First-principles data

## Pt3S2Se2Te2 (space group Cm)
optPBE-vdW results
remark: doubtful: it relaxed to a cell whose proportions differ from the given one's by over 8%
heat of formation: -0.37 eV atom⁻¹

## InSbO3 (space group Pna21)
r2SCAN results
density: 5.325 g/cm^3
nearest-neighbor distance averaged over all atoms: 2.014 Å
lattice parameter along the a axis: 5.762 Å
unit-cell parameter b: 10.89 Å
average nearest-neighbor distance around In (CN = 5): 2.122 Å

## Al2CuRu (space group Fm-3m)
vdW-DF2 results
cell volume per atom: 14.4 A^3/atom

## ordered Al0.25Ga0.75P (space group P3m1)
revTPSS results
remark: doubtful: it includes the strain energy of another functional's geometry
heat of formation: -0.42 eV atom⁻¹

## Cs2K2Li3NaTe4 (space group Fmm2)
PBEsol results
reciprocal of the direction-averaged inverse hole effective mass: 0.787 m₀
GH: 8.81 GPa
VRH Young's modulus: 22.52 GPa
highest Γ-point phonon frequency of the simulation cell: 307.1 cm-1
E_mix (ref. CsKNa2Te2 and CsKLi2Te2, both P4mm): 10.19 meV atom⁻¹
VRH Poisson's ratio: 0.279

## tetradymite (Bi2STe2) (space group R-3m), -2% uniaxial strain along [11-20]
LDA results
cell volume per atom: 30.0 A^3/atom
measured: unstrained Bi2STe2 (R-3m): volume 32.29 Å³/atom (diffraction)

## C3Lu2N6 (space group R32), +0.75% biaxial strain in the (10-10) plane
PBEsol results
calculated Eg: 3.57 eV

## CoFeRhSi (space group F-43m), +2% uniaxial strain along [001]
LDA results
calculated Eg: 0.00 eV

## Ag3Te4V (space group P-43m)
HSE06 results
lattice parameter along the a axis: 6.496 Å
density: 5.362 g/cm^3
nearest-neighbor distance averaged over all atoms: 2.638 Å

## AsCu2PSi2Zr2 (space group P4mm)
r²SCAN-L results
density of states within about 0.2 eV of the Fermi energy: 0.174 states/eV per atom

## cesium dititanate (space group C2/m)
WC results
calculated minimum direct band gap: 3.479 eV

## Pb5Se6Sn (space group P-3m1)
HSE06 results
calculated minimum direct band gap: 0.566 eV

## cinnabar-type cadmium(II) telluride (space group P3121)
PBEsol results
cell volume per atom: 30.4 A^3/atom
measured: CdTe (F-43m): volume 34.01 Å³/atom (diffraction)

## HgPtCl6 (space group C2/m), -1.5% uniaxial strain along [001]
rVV10 results
remark: without LO-TO splitting
highest Γ-point phonon frequency: 311 cm-1

## BFS (space group P21/m)
evGW@r²SCAN results
calculated Eg: 6.08 eV

## InNi2Y2 (space group Immm)
PBEsol results
calculated Eg: 0.00 eV

## Bi2Ir (space group Fm-3m)
LDA results
C44: 26.85 GPa
VRH Poisson's ratio: 0.360
longitudinal wave velocity of the polycrystalline aggregate: 3.460 km/s
transverse wave speed cT in a polycrystalline solid: 1.618 km/s
θD from the mean sound velocity: 188.3 K

## MoNb2Ru (space group P4/mmm)
PBEsol results
heat of formation: -0.24 eV atom⁻¹

## ordered NiGa0.5Al0.5 (space group P63/mmc)
PET-OMat-S (machine-learned potential) results
cell volume per atom: 13.0 A^3/atom

## Be4CN8Si3 (space group C2), -3.6% uniaxial strain along [001]
HSE06 results
calculated Eg: 4.98 eV

## double perovskite F6K2LiSc
PBEsol results
lowest ω_opt(Γ) (< 0 if imaginary): 48.38 cm-1

## Al2AsInSb2 (space group P3m1)
LDA results
remark: without LO-TO splitting
highest Γ-point phonon frequency: 329 cm-1

## C2Mo3Nb (space group P-3m1)
HSE06 results
cell volume per atom: 12.6 A^3/atom

## AlCu2Mg8Zn (space group P422), -1% uniaxial strain along [001]
PBEsol results
density of states within about 0.4 eV of the Fermi energy: 0.368 states/eV per atom
strain energy Es: 0.580 meV atom⁻¹
uniaxial tensile stress (negative in compression): -0.569 GPa

## Cr3Si-type Nb3Sb
optB86b-vdW results
density of states within about 0.2 eV of the Fermi energy: 0.600 states/eV per atom

## ZnInAsSe (space group R3m)
PBEsol+D3 results
GH: 25.36 GPa
VRH Young's modulus: 67.26 GPa
C11: 103.6 GPa
C12: 47.21 GPa
C13: 41.68 GPa

## LiSbTe2 (space group P4mm)
BEEF-vdW results
calculated Eg: 0.21 eV

## CMn8N (space group Fm-3m)
OFR2 results
density of states within about 0.2 eV of the Fermi energy: 1.039 states/eV per atom
spin polarization around the Fermi energy: 37.86 %
maximum spin magnetic moment on a single atom: 3.506 μ_B

## Al4H4S3Se (space group P1)
HSE06+D3(BJ) results
calculated Eg: 2.71 eV

## Al7Lu2Mg (space group P-4m2)
PBEsol results
remark: doubtful
density of states within about 0.2 eV of the Fermi energy: 0.370 states/eV per atom

## cubic spinel cadmium indium oxide, +2% biaxial strain in the (110) plane
PBEsol results
lowest ω_opt(Γ) (< 0 if imaginary): 78.46 cm-1

## As2Cd2CuO8 (space group P-1)
HSE06 results
maximum spin magnetic moment on a single atom: 0.766 μ_B